Computed values

GGA-PBEsol gives GaInRb2Se4 [I-42m, #121] a lowest optical phonon at the zone centre (negative if imaginary) of 59.37 cm⁻¹. r²SCAN gives GeC3O8 [C2] (+3% uniaxial strain along [100], other dimensions held) a hole mass (harmonic mean over directions) of 2.062 m_e, an energy relative to the unstrained cell of 3.444 meV/atom and a uniaxial stress, positive in tension of 4.830 GPa. r²SCAN predicts that CMoN3Nb3 [Pmm2, #25] has a density of 8.271 g/cm³, a mean distance to the nearest neighbour of 2.160 Å, a lattice constant a of 3.114 Å, a lattice constant b of 4.352 Å, a lattice constant c of 6.351 Å and a mean distance from the Mo site to its 6 nearest neighbours of 2.227 Å. r²SCAN gives CGe4Si4Sn [Cm, #8] ((001) biaxial strain, ε = -0.8%) a volume of 19.6 Å³/atom. SevenNet-l3i5 (machine-learned potential) predicts that MgLa2O4 [I4/mmm] has a volume of 13.8 Å³/atom. GGA-PBEsol predicts that CGeSn2 [Cm, #8] has a formation energy of 0.58 eV/atom. PET-OMAD-S (machine-learned potential) predicts that Ga3InPSb3 [R3m, #160] has an elastic constant C44 of 23.44 GPa, a Poisson's ratio (Hill average) of 0.290, a Vickers hardness (empirical estimate) of 3.855 GPa, a longitudinal speed of sound in a polycrystal of 3.995 km/s, a transverse speed of sound in a polycrystal of 2.171 km/s and an elastic Debye temperature of 238.6 K. GGA-PBEsol gives Ca2O6SnTi [I4/m, #87] a volume of 11.8 Å³/atom. PBE+D3(BJ) predicts that ordered In0.5Ga0.5S [P6_3mc, #186] ((0001) biaxial strain, ε = +1.5%) has a volume of 24.3 Å³/atom. GGA-PBEsol gives ordered Sn0.5Ge0.5S [P1, #1] a calculated band gap of 0.83 eV. GGA-PBEsol predicts that hexagonal diamond elemental silicon ([0001] axis strained uniaxially by +2.4%) has a calculated band gap of 0.40 eV. Measurements on unstrained Si (4-layer polytype, P63/mmc) find a band gap of 1.2 eV (optical transmission). MACE-MPA-0 (machine-learned potential) predicts that Ti (titanium) [Im-3m, #229] (remark: doubtful: the cell is unstable against strain in DFT) has an elastic constant C11 of 71.16 GPa, an elastic constant C12 of 94.93 GPa and an elastic constant C44 of 31.88 GPa. r²SCAN gives In5N6Sc [R3, #146] an electron effective mass of 0.13 m_e. revPBE+D3(BJ) predicts that AlInS3 [Cm, #8] ([010] axis strained uniaxially by -1%) has a volume of 19.7 Å³/atom. GGA-PBE gives AgBaCuO5Y [P4mm, #99] ((001) plane strained biaxially by +1%, remaining dimensions unchanged) a calculated band gap of 0.00 eV. GGA-PBE gives GeO6Si2 [C2, #5] ([100] axis strained uniaxially by -2.4%) a calculated smallest direct gap of 4.794 eV. r²SCAN gives CrHfN3Ti [P3m1, #156] a magnetic moment of 0.00 μB/atom. GGA-PBE gives Ta2O5 (tantalum(V) oxide) [Cm, #8] ([001] axis strained uniaxially by +1.5%) a hole mass (harmonic mean over directions) of 2.284 m_e, an energy relative to the unstrained cell of 2.406 meV/atom and a uniaxial stress, positive in tension of 4.113 GPa. GGA-PBEsol gives Cu2La [P6/mmm, #191] a density of states within about 0.2 eV of the Fermi level of 0.612 states/eV per atom and a mean Fermi velocity of 5.376 10⁵ m/s. PET-OMAD-S (machine-learned potential) gives SiWS5 [I4mm] a volume of 28.8 Å³/atom. GGA-PBEsol predicts that GeSc2Te4 [I-4m2, #119] ((001) plane strained biaxially by +2.4%, remaining dimensions unchanged) has an energy relative to the unstrained cell of 13.86 meV/atom and a mean in-plane stress, positive in tension of 3.079 GPa. HSE predicts that SrPbPBr [Pmm2] (on the lattice of BaPbPBr) has a calculated band gap of 0.70 eV. PBE+U gives LiCrSi2O6 [C2/c] (spins ferromagnetic) a magnetic moment of 0.30 μB/atom. r²SCAN gives W2MoSi6 [C222] (+2.4% biaxial strain in the (100) plane, other dimensions held) (remark: without LO-TO splitting) a highest zone-center phonon of 389 cm-1.